1. AlBN2 [Pmc21], -0.5% biaxial strain in the (001) plane: CHGNet 0.3.0 (machine-learned potential) E_strained − E_unstrained 0.576 meV per atom, average in-plane stress (tensile positive) -2.229 GPa
2. sodium lithium bromide NaLiBr₂ [P4/mmm]: LDA atomic volume 21.8 Å^3/atom
3. Ti7Ge [Pm-3]: r2SCAN Poisson's ratio (Voigt–Reuss–Hill average) 0.381, longitudinal acoustic velocity (polycrystalline average) 5.565 km/s, polycrystalline shear wave velocity 2.438 km/s, Debye characteristic temperature from elastic data 320.7 K
4. yttrium oxide Y₄O [Pm-3m]: LDA (VWN) density of states within about 0.4 eV of the Fermi energy 1.163 states/eV per atom
5. Sn₃Si₂Ge [Imm2], -1.5% (001) biaxial strain: MVS calculated lowest direct bandgap 1.438 eV
6. Li4OI2 [I4/mmm]: MS-PBEl (remark: doubtful: it relaxed to a cell whose proportions differ from the given one's by over 8%) effective mass of electrons 0.39 m_e
7. Al₄N₂PAs [I-4]: r2SCAN calculated bandgap energy 1.60 eV
8. Ta-Ru-Ni-Al compound TaRuNiAl [F-43m]: PBEsol bulk modulus B0 227 GPa
9. copper silicide Cu₅Si [P-62m]: r2SCAN E_form -0.05 eV/atom
10. GeS₂ [P4₁2₁2]: r2SCAN lowest optical phonon frequency at Γ (imaginary shown as negative) 47.75 cm^-1
11. LuAl2N3 [Imm2]: SCAN+rVV10 effective mass of electrons 0.48 m_e
12. θ-TaN [P-6m2]: optB88-vdW atomic volume 11.0 Å^3/atom; vs lab value: volume = 10.78 Å³/atom (diffraction)